DFT results

* Sc3InGa2N6 (R3): r2SCAN+D3(BJ) V/N 13.3 Å3/atom
* Ge2STe (Cm, no. 8): PET-OMat-S (machine-learned potential) V/N 25.0 Å3/atom
* WMo2C3 (P-6m2): PET-OMat-S (machine-learned potential) V/N 10.5 Å3/atom
* K2PdBr3Cl (Amm2, no. 38): revPBE V/N 36.8 Å3/atom
* wurtzite GaP: PBEsol+D3(BJ) V/N 20.1 Å3/atom [measured: GaP (F-43m): volume = 20.24 Å³/atom (diffraction)]
* Ba2ZrTiO6 (P4mm, no. 99): DFT-r2SCAN V/N 14.0 Å3/atom
* scheelite-type ZrGeO4: DFT-PBE V/N 10.8 Å3/atom [measured: volume = 10.41 Å³/atom (diffraction)]
* BaMoP2O8 (C2/m): SevenNet-l3i5 (machine-learned potential) V/N 14.9 Å3/atom [measured: volume = 14.06 Å³/atom (diffraction)]
* Si6C3SnGe2 (Cm, no. 8): MACE-MPA-0 (machine-learned potential) V/N 16.4 Å3/atom
* GdFe3 (R-3m, no. 166): DFT-PBEsol V/N 14.2 Å3/atom [measured: volume = 15.70 Å³/atom (diffraction)]
* Ni4FePt3 (I4/mmm, no. 139): MACE-MPA-0 (machine-learned potential) V/N 13.1 Å3/atom
* Sn2SbCl (R-3m, no. 166): DFT-PBE V/N 30.7 Å3/atom
* Pb2HfTiO6 (P4mm, no. 99): MACE-MPA-0+D3(BJ) (machine-learned potential) V/N 13.6 Å3/atom
* anatase HfO2 (I4_1/amd, no. 141): DFT-PBE V/N 14.4 Å3/atom [measured: HfO2 (P21/c): volume = 11.53 Å³/atom (diffraction)]
* zincblende SnSi: DFT-r2SCAN V/N 27.4 Å3/atom
* Sn3SiGe4 (P-43m, no. 215): DFT (LDA) V/N 25.4 Å3/atom
* Na3LiH4 (Pm-3m, no. 221): DFT-PBEsol V/N 12.5 Å3/atom
* Bi4S4I3Cl (Pm, no. 6): r2SCAN+D3(BJ) V/N 29.9 Å3/atom
* Zn2SeTe (P3m1, no. 156): Stillinger-Weber (force field) V/N 25.6 Å3/atom
* Ti2Zn5Rh (I4/mmm): PET-OMAD-S (machine-learned potential) V/N 14.2 Å3/atom
* Cs2SnCl6 (I4/mmm, no. 139): r2SCAN+rVV10 V/N 30.2 Å3/atom [measured: Cs2SnCl6 (Fm-3m): volume = 30.97 Å³/atom (diffraction)]
* TiCrN2 (P4/mmm): DFT-PBE V/N 9.3 Å3/atom
* Cs5ClBr4 (I4/m, no. 87): DFT-PBEsol V/N 45.5 Å3/atom
* Na2Li (Cmcm): DFT-r2SCAN V/N 32.2 Å3/atom
* WMoS2Te2 (Cm, no. 8): PET-MAD-S 1.6+D3(BJ) (machine-learned potential) V/N 21.3 Å3/atom
* HfZrS4 (C2/m, no. 12): r2SCAN+D3(BJ) V/N 22.5 Å3/atom
* Al3PN2 (Cmc2_1, no. 36): DFT-PBE V/N 13.3 Å3/atom
* Ta2NiS5 (Cmcm, no. 63): PBE+D3(BJ) V/N 18.9 Å3/atom
* Ti2MoWSi8 (C222, no. 21): DFT-PBE V/N 13.9 Å3/atom
* ScIn2Cu3O6 (C2/m, no. 12): DFT-PBEsol V/N 13.4 Å3/atom
* Ru2Sb2TeS (P2_1, no. 4): PET-OMat-S (machine-learned potential) V/N 20.7 Å3/atom
* W3Mo (Cmmm, no. 65): DFT-r2SCAN V/N 15.9 Å3/atom